{"formula": "η-MgZn₂", "xc": "r²SCAN", "cell volume per atom [Å^3/atom]": 16.0, "expt.": "volume 16.23 Å³/atom (diffraction)"}
{"formula": "Mg₅Ni₃Mn₂O₉", "sg": "P4/mmm", "xc": "r²SCAN", "calculated band gap [eV]": 0.00}
{"formula": "GaOCl", "sg": "Pca2₁", "xc": "an optimally tuned hybrid with spin-orbit coupling", "calculated band gap [eV]": 6.58}
{"formula": "Sr₂AgAuP₂", "sg": "Pmma", "xc": "r²SCAN", "heat of formation [eV/atom]": -0.97}
{"formula": "Ca2Mn3Nb2O12", "sg": "R3", "xc": "r²SCAN", "remark": "the magnetic order is undecided", "magnetic moment per atom [μB/atom]": 0.05}
{"formula": "MgFeMo₂O₈", "sg": "P2", "xc": "r²SCAN+U", "crystallographic density Dx [g/cm^3]": 5.02}
{"formula": "SnVCl4", "sg": "I212121", "xc": "PBE+U", "cell volume per atom [Å^3/atom]": 30.6}
{"formula": "MgGeF₆", "sg": "R-3", "xc": "r²SCAN", "cell volume per atom [Å^3/atom]": 11.9}
{"formula": "FeRe₂O₈", "sg": "C2/m", "xc": "r²SCAN+U+rVV10", "remark": "the magnetic order is undecided", "maximum local magnetic moment [Bohr magnetons]": 3.47, "magnetization [T]": 0.29, "energy by which FM order is favored over the best competing order [meV per magnetic atom]": 0.0}
{"formula": "NaY3Zr2C4", "sg": "R-3m", "xc": "r²SCAN", "shear modulus [GPa]": 25, "Young's modulus [GPa]": 67}
{"formula": "Li₈Cu₂O₅", "sg": "I4/m", "xc": "r²SCAN", "cell volume per atom [Å^3/atom]": 8.9}
{"formula": "Rb₂CuP", "sg": "Cmcm", "xc": "HSE06", "heat of formation [eV/atom]": -0.34}